DFT results

* monoclinic H6 N4 Ni1 O4 (C2/m), at 2 GPa: rev-vdW-DF2 mean atomic volume 8.3 Å3/atom
* Ni3Si (Pm-3m): AM05 mean atomic volume 10.4 Å3/atom
* tetragonal C2 Si2 Y3 (I4/mmm): SevenNet-l3i5 (machine-learned potential) mean atomic volume 18.1 Å3/atom
* hexagonal Al1 Ga2 N2 Sb1 (P6<sub>3</sub>mc): DFT-LDA (remark: doubtful) DOS near E<sub>F</sub> (about ±0.4 eV) 0.197 states/eV per atom
* monoclinic C<sub>34</sub>H<sub>16</sub> (P2<sub>1</sub>/c), under biaxial strain of -2.25% in the (001) plane: r²SCAN+D3(BJ) average electron effective mass 1.14 m_e
* tetragonal Al1 Ge1 Na1 Se4 (I-4): PET-OMAD-S (machine-learned potential) E<sub>form</sub> -0.67 eV atom⁻¹
* L12 TiIr<sub>3</sub>, at 8 GPa: WC mean atomic volume 13.8 Å3/atom [measured: TiIr3 (Pm-3m) at ambient pressure: volume = 14.21 Å³/atom (diffraction)]
* Cd2HgZnTe4 (Cm), +3% shear strain between [001] and [010]: HSE06 hybrid DFT mean nearest-neighbor separation 2.749 Å, smallest first-neighbour distance of mercury 2.821 Å, first-shell Hg bond distance (max.) 2.835 Å
* LuAlH6 (R-3m), at 2 GPa: r²SCAN+D4 mean atomic volume 7.7 Å3/atom
* tetragonal O9 Pb2 Sn1 Ti3 (P4/mmm): r2SCAN meta-GGA mean atomic volume 12.2 Å3/atom
* InAl3P4 (Amm2), +2% biaxial strain in the (100) plane: DFT (PBEsol) mean atomic volume 22.2 Å3/atom
* TiZnCd2 (P4/mmm), on the lattice of TiZnIn2: r2SCAN meta-GGA magnetic moment per atom 0.35 μB/atom
* C16H24Br4CuN2 (C2): r²SCAN+D3(BJ) mean atomic volume 11.1 Å3/atom
* tetragonal Cu1 Ge2 Mn1 Sr1 (I-4m2): MACE-MPA-0 (machine-learned potential) compression modulus 60 GPa
* orthorhombic Pd6 Sc1 Ta1 (Cmmm): PET-OMat-S (machine-learned potential) polycrystalline transverse sound velocity 2.744 km s⁻¹, Debye temperature (elastic) 363.3 K
* tetragonal Mo5 Ta2 Ti1 (I4/mmm), under uniaxial strain of +1.6% in the [110] direction: r2SCAN meta-GGA mean atomic volume 16.3 Å3/atom
* orthorhombic Al3 Ti2 Zn3 (Pmmm): r2SCAN meta-GGA DOS near E<sub>F</sub> (about ±0.2 eV) 0.350 states/eV per atom
* TiVO4 (C2/m): r2SCAN meta-GGA unit-cell parameter a 12.19 Å, b lattice parameter 3.738 Å, lattice constant c 6.454 Å, ρ 3.846 g/cm3, mean nearest-neighbor separation 1.823 Å, ∠(a, c) of the conventional cell 107.0 degrees
* tetragonal Al6 Sr1 (P4/mmm): HSE06 hybrid DFT (remark: doubtful: it includes the strain energy of another functional's geometry) E<sub>form</sub> -0.09 eV atom⁻¹
* cubic Cu1 Ni2 Pb1 (Fm-3m): DFT (PBEsol) DOS near E<sub>F</sub> (about ±0.2 eV) 0.578 states/eV per atom, mean carrier speed at the Fermi energy 5.795 10⁵ m/s, C<sub>11</sub> 150.5 GPa, C<sub>12</sub> 155.5 GPa, C<sub>44</sub> 66.64 GPa
* Cd5SnSTeSe4 (Cm, no. 8), on the lattice of Pb5SnSTeSe4: GW (G0W0@r²SCAN) calculated energy band gap 1.45 eV
* monoclinic ordered YSn<sub>0.75</sub>Si<sub>1.25</sub> (C2): DFT (PBEsol) mean atomic volume 22.3 Å3/atom
* tetragonal Se2 Si2 Ti1 Zr1 (P4mm): SOGGA Voigt–Reuss–Hill shear modulus 89.61 GPa, Hill-averaged Young's modulus 217.3 GPa, C<sub>11</sub> 244.2 GPa, C<sub>12</sub> 83.76 GPa, C<sub>13</sub> 79.53 GPa, C<sub>33</sub> 175.1 GPa
* tetragonal ordered In<sub>2.5</sub>Ga<sub>0.5</sub>S<sub>4</sub> (I-4): HSE06 hybrid DFT calculated energy band gap 0.00 eV
* orthorhombic C1 Si13 (Imm2), at 5 GPa: r2SCAN meta-GGA mean atomic volume 17.7 Å3/atom
* hexagonal Ga1 Pt2 (P6<sub>3</sub>/mmc): HSE06 hybrid DFT E<sub>form</sub> -0.68 eV atom⁻¹
* orthorhombic Ir1 Ru5 (Cmmm), under biaxial strain of -3% in the (001) plane: r2SCAN meta-GGA first-shell Ru bond distance (max.) 2.697 Å, strain perpendicular to the (001) plane 2.827 %
* orthorhombic Nb2 Ni5 Ta2 (Immm), in the unit cell of Ta<sub>2</sub>Nb<sub>2</sub>Ir<sub>5</sub>: DFT (PBEsol) compression modulus 80 GPa
* monoclinic C1 F4 (C2/c): vdW-DF-cx average electron effective mass 3.02 m_e
* tetragonal ordered Ge<sub>0.9</sub>Si<sub>0.1</sub> (I-4): DFT (PBEsol) calculated energy band gap 0.23 eV
* CuMn2GeO6 (R3): PET-OMat-S (machine-learned potential) C<sub>44</sub> 21.12 GPa, Poisson's ratio (Voigt–Reuss–Hill average) 0.394, aggregate compressional wave velocity V<sub>P</sub> 6.007 km s⁻¹, polycrystalline transverse sound velocity 2.516 km s⁻¹, Debye temperature (elastic) 387.3 K
* Sc2CrCo3 (R-3m): DFT (PBEsol) compression modulus 176 GPa